Computed values

formula & space group & method & calculated bandgap [eV] & experimental value \\
\hline
rock-salt CdS & Fm-3m & DFT (PBE) & 0.2 & CdS (P63mc): band gap 2.58 eV (at 1.3 K) \\